Simulation summary

Calculations on Mo2Zr Laves phase with rev-vdW-DF2 yield a volume per atom of 18.1 Å^3/atom. In the lab, it shows a volume of 18.15 Å³/atom (diffraction).
With r²SCAN, we obtain for β-barium orthotitanate a volume per atom of 17.8 Å^3/atom. Measurements on it find a volume of 17.65 Å³/atom (diffraction).
With BEEF-vdW, we obtain for orthorhombic CaCl2 [Pnnm] a volume per atom of 29.5 Å^3/atom. When it is measured, the volume is 28.09 Å³/atom (diffraction).
Calculations on wurtzite-stannite Cu2CdGeS4 [Pmn21] with GGA-PBE yield a volume per atom of 20.4 Å^3/atom. Measurements on it find a volume of 19.85 Å³/atom (diffraction).
With B3LYP, we obtain for Zn2CaN2 [No. 164] a volume per atom of 12.7 Å^3/atom.
With HSEsol, we obtain for KSbSe2 [P-1] a volume per atom of 30.1 Å^3/atom. When it is measured, the volume is 30.48 Å³/atom (diffraction).
With r2SCAN+D3, we obtain for B2 RhGa [Pm-3m] a volume per atom of 13.3 Å^3/atom. When RhGa (Pm-3m) is measured, the volume is 13.55 Å³/atom (diffraction).
Calculations on bütschliite K2CaC2O6 with r2SCAN, at 300 K with vibrations yield a volume per atom of 14.0 Å^3/atom. Experimentally, it has a volume of 13.80 Å³/atom (diffraction).